First-principles data

compound, space group, measured, method, remark, result
Mg7Mn2O9, P-31m, -, r2SCAN+U, -, ΔH_f -2.79 eV per atom
Cr1 Sb1 Te1 Zn1, "R3m, no. 160", -, r2SCAN, -, mass density 6.11 g/cc; E_compound − E_competing phases 132 meV per atom; cohesive energy (E_coh) 2.67 eV per atom; DOS(E_F) 0.26 per eV per atom
Al1 Ba2 Cu1 Mn2 P4, "P42/nmc, no. 137", -, HSE06, -, Heyd–Scuseria–Ernzerhof (HSE06) energy gap E_g 0.76 eV
calcite-type ScBO3, R-3c, volume 9.93 Å³/atom (diffraction), PBE, -, volume per atom 10.3 Å³ per atom
Hg2 Mn1 Tl2, "C2/m, no. 12", -, r2SCAN, -, volume per atom 24.9 Å³ per atom
Cr2 Fe1 Mn1 P4, "Cc, no. 9", -, r2SCAN, -, volume per atom 12.5 Å³ per atom
Na3 Sb1 Se3, "Pm-3m, no. 221", -, r2SCAN+rVV10, -, volume per atom 27.2 Å³ per atom
Co1 O6 Pb2 Ta1, "Imm2, no. 44", -, r2SCAN+U, -, volume per atom 12.9 Å³ per atom
B1 Co2 Ga2 Mn4, "I4/mmm, no. 139", -, r2SCAN, -, highest magnetic moment on any atom 2.99 μB; saturation magnetisation μ_0M_s 1.55 T; abs(P(E_F)) 0.0 %; energy by which FM order is favored over the best competing order 102.6 meV per magnetic atom
Ag4 Pr1 Zn1, "R3m, no. 160", -, PBEsol, 4f levels left out, theoretical bandgap 0.00 eV
B1 Ca1 Co1 Mn3, "P6/mmm, no. 191", -, r2SCAN, -, mass density 5.21 g/cc; cohesive energy (E_coh) 3.80 eV per atom; DOS(E_F) 0.362 per eV per atom
Ba1 Bi1 Cl1 O2, "Cmmm, no. 65", "Ba1 Bi1 Cl1 O2 (Cmcm): band gap 3.71 eV (powder, UV-vis diffuse reflectance)", HSE06, -, theoretical E_g (direct) 3.79 eV